MS2 gives Al₃Ni₂Pt (space group P4/mmm) a ΔHf of -0.7 eV per atom.
hybrid DFT (HSE06) gives InCu₂Mg₃ (space group P4/mmm) (+0.75% isotropic strain within the (001) plane) a computed band gap of 0.0 eV.
SevenNet-0 (machine-learned potential) predicts that NiPt₂CoSi₂ (space group R3m) ((0001) plane strained biaxially by +1.5%, remaining dimensions unchanged) (remark: doubtful: it relaxed to a cell whose proportions differ from the given one's by over 8%) has an E(ε) − E(0) of 8.035 meV per atom and an average in-plane stress (tensile positive) of 5.938 GPa.
AM05 predicts that ZnInYLa (space group F4̄3m) has a lowest zone-centre optic mode frequency (negative when imaginary) of 105.8 cm^-1.
DFT-LDA predicts that InK₃Br₄ (space group I4/mmm) has a computed band gap of 2.3 eV.
DFT (r2SCAN) predicts that open-framework Si (Si24) (-0.5% isotropic strain within the (010) plane) has a V/N of 22 Å³ per atom. As measured, unstrained Si (Fd-3m) has a volume of 20.02 Å³/atom (diffraction).
hybrid DFT (HSE06) gives Al₅Mo₃ (space group Fmm2) (using the Ti₃Al₅ cell parameters) a density of states N(E) averaged over approximately EF ± 0.2 eV of 0.307 states/eV per atom.
Stillinger-Weber (force field) gives ZnHg₃STe₃ (space group R3m) a V/N of 30 Å³ per atom.
DFT (PBEsol) gives IrScSi₃ (space group I4mm) a C33 of 258.8 GPa, a C44 of 41.28 GPa, a polycrystalline Poisson's ratio ν (Hill average) of 0.362, a polycrystalline longitudinal sound velocity of 5.409 km/s, a polycrystalline shear wave velocity of 2.514 km/s and a Debye temperature from elastic wave velocities of 334.2 K.
DFT (r2SCAN) predicts that AlCuNi₂ (space group Pmmm) has an intrinsic resistivity at 300 K of 6 μΩ cm.
DFT (PBEsol) predicts that Sc₂NS (space group R3̄m) has a V/N of 14 Å³ per atom.
HSEsol predicts that ZnNiV₄ (space group P4/mmm) has a V/N of 12 Å³ per atom.